Within WC, NbBiScLiO₆ (space group Pm) (remark: doubtful: it includes the strain energy of another functional's geometry) is found to have an enthalpy of mixing ΔH_mix from the Pm end members LiBi₂NbO₆ and LiSc₂NbO₆ of -43.43 meV atom⁻¹. Within revPBE, the ordered Zr₀.₅Ti₀.₅O₂ (100) surface (space group C2/m) (10.1 Å film) (remark: doubtful: it includes the strain energy of another functional's geometry) is found to have a surface energy σ of 0.94 J/m^2. Bi2Sb2Se3Te3 (space group Cm) was studied in PBE+D3(BJ), where its lattice parameter a equals 19.62 Å, its cell length b equals 4.211 Å, its c-axis length equals 7.290 Å, its calculated density equals 7.119 g/cm³, its mean nearest-neighbour distance equals 2.923 Å and its β angle of the conventional unit cell equals 97.14 °. Within DFT (PBEsol), the (10-10) facet of cobalt monotelluride (CoTe) (space group P6₃/mmc) (10.0 Å film) is found to have a mean nearest-neighbour distance of 2.511 Å, a slab thickness between the outermost nuclei of 8.739 Å and a minimum distance between any two atoms of 2.472 Å. InGaN2 (space group P3m1) was studied in HSE06@PBE, where its calculated E_gap equals 1.38 eV. In experiments on In0.5Ga0.5N (alloy, wurtzite, P63mc), the band gap is 1.75 eV (film, 295 K, optical absorption). Within SevenNet-0 (machine-learned potential), LiMgPdSn-type CoFeVSi is found to have a volume per atom of 11.3 Å³ per atom. The (110) facet of chromium(III) tantalate (CrTaO₄) (space group I4₁md) (9.3 Å film) was studied in r2SCAN meta-GGA, where its surface energy σ equals 1.44 J/m^2. the cubic dimagnesium germanide (111) surface (14.7 Å film) was studied in HSE06+D3(BJ), where its calculated E_gap equals 0.85 eV. In the lab, bulk Mg2Ge (Fm-3m) shows a band gap of 0.57 eV (0 K, indirect). A sheet of As (space group Cmce) (1 layer) was studied in rev-vdW-DF2, where its CBM depth below vacuum equals 4.08 eV. Within r²SCAN+rVV10, neutral antisite Sc on the Sb sublattice in ScGeSbTe₄ (space group R3m) (28-atom cell) is found to have a mean radial shift ⟨Δr⟩ of the defect's first neighbours (negative if inward) of -0.134 Å and a maximum host-atom displacement of 0.230 Å. SnCu₂Ag (space group Pmn2₁) was studied in PET-OMAD-S (machine-learned potential), where its frequency of the lowest Γ-point optical mode (negative values denote imaginary frequencies) equals 55.05 cm^-1. the WTaN₂ (100) surface (space group Imm2) (7.2 Å film) was studied in r2SCAN meta-GGA, where its D(E) averaged from about 0.2 eV below to about 0.2 eV above E_F equals 0.453 states/eV per atom. A neutral Ga-on-Al antisite in GaAlNAs (space group P3m1) (36-atom cell, from the pure elements) was studied in PBE+D4 (remark: doubtful: it includes the strain energy of another functional's geometry), where its ΔE_f equals 0.69 eV. A neutral Si monovacancy in Ge₅Si (space group Cm) (under +1% of biaxial strain in the (001) plane, 30-atom cell) was studied in GFN1-xTB (tight binding), where its calculated HOMO-LUMO gap equals 0.000 eV. A substitutional Fe impurity at the Ni site (next to 8 Zn) in Al₃Zn₂Ni₅ (space group P4/mmm) (20% Fe) was studied in DFT (PBEsol), where its D(E) averaged from about 0.4 eV below to about 0.4 eV above E_F equals 0.560 states/eV per atom, its spin polarization P close to the Fermi level equals -16.78 %, its total spin moment m_s of the cell equals 2.325 μ_B and its maximum site-projected spin moment equals 2.507 μ_B. Al₂Ag₂SeS₃ (space group C2) was studied in DFT-LDA, where its m_e* equals 0.18 m_e. A substitutional Sb impurity at the Bi site in anti-ThCr2Si2-type BiLa₂O₂ (1 in 5) was studied in r2SCAN meta-GGA, where its D(E) averaged from about 0.4 eV below to about 0.4 eV above E_F equals 0.159 states/eV per atom. Within WC, the (110) surface of SnS2 (space group I-42d) (9.7 Å film) is found to have a surface energy σ of 0.60 J/m^2. Within DFT (PBEsol), the ordered Mo₀.₅W₀.₅N (11-20) surface (space group P-6m2) (4.3 Å film) is found to have a surface energy σ of 2.33 J/m^2. B1 magnesium selenide was studied in DFT-LDA, where its calculated E_gap equals 1.71 eV. Measurements on MgSe (zinc blende, F-43m) find a band gap of 4.05 eV (300 K). A neutral O vacancy (site 4 of 6) in La3YO6 (space group P3m1) (30-atom cell) was studied in DFT (PBEsol), where its mean radial shift ⟨Δr⟩ of the defect's first neighbours (negative if inward) equals 0.092 Å and its maximum host-atom displacement equals 0.098 Å. Within DFT-LDA, the Ge₃C (11-20) surface (space group P3m1) (8.9 Å film) is found to have a CBM depth below vacuum of 4.61 eV. A substitutional Ge impurity at the Si site in stishovite (silicon dioxide) (space group P4₂/mnm) (1 in 8) was studied in DFT (PBE) (remark: doubtful: it includes the strain energy of another functional's geometry), where its energy of substitution equals 3.37 eV. Within r2SCAN meta-GGA, the β1-ZnNi (110) surface (9.6 Å film) is found to have a calculated E_gap of 0.00 eV. Within MEAM (force field), the (10-11) surface of hcp Fe (space group P63/mmc) (11.2 Å film) is found to have a surface energy σ of 2.27 J/m^2. In experiments on Fe (Im-3m), the mean surface energy is 1.95 J/m². the NbTiSi₄ (010) surface (space group Amm2) (7.0 Å film) was studied in DFT (PBEsol), where its work function Φ equals 4.60 eV. A sheet of In2SeS (space group P63mc) (2 layers) was studied in HSE06@PBE (remark: doubtful), where its IP equals 6.10 eV. the InCo₂Sb (100) surface (space group P2₁) (9.9 Å film) was studied in DFT (PBEsol), where its mean nearest-neighbour distance equals 2.502 Å, its slab thickness between the outermost nuclei equals 10.07 Å and its minimum distance between any two atoms equals 2.361 Å. Within DFT (PBE), a (11-20) film of NiAl (about 8 Å thick ({110} on the underlying cubic axes), with Ga for the outermost Al) is found to have a mean nearest-neighbour distance of 2.459 Å, a thickness between the outermost atoms of 7.044 Å and a minimum distance d_min from a substitution site to any atom in the rest of the slab of 2.533 Å. Cu₂Zn₃Sr (space group P6/mmm) was studied in r2SCAN meta-GGA, where its volume per atom equals 17.2 Å³ per atom. Within DFT (PBEsol), a neutral N interstitial in ordered Al₀.₇₅Ga₀.₂₅N (space group Pm-3m) (32-atom cell) is found to have a total spin moment m_s of the cell of 1 μ_B and a maximum site-projected spin moment of 0.216 μ_B. ordered Zr₀.₂₅Hf₀.₇₅O₂ (space group Cmmm) was studied in r²SCAN+D3(BJ)-ATM (remark: doubtful: it includes the strain energy of another functional's geometry), where its E_form equals -3.77 eV/atom.